PdNiCuSn (space group Pmmm) was studied in DFT (LDA), where its heat of formation equals -0.25 eV/atom. Within GW (G0W0 from HSE06), ordered In0.6Ga0.4N (space group No. 12) is found to have a calculated energy band gap of 1.60 eV. wurtzite CdTe (space group P63mc) was studied in WC, where its calculated min. direct gap equals 0.687 eV. Experiment gives CdTe (P63mc) a band gap of 1.47 eV (film, UV-Vis absorption). Within PET-MAD-S 1.6+D3(BJ) (machine-learned potential), Al2Se5 (space group C2/m) is found to have a heat of formation of -0.68 eV/atom.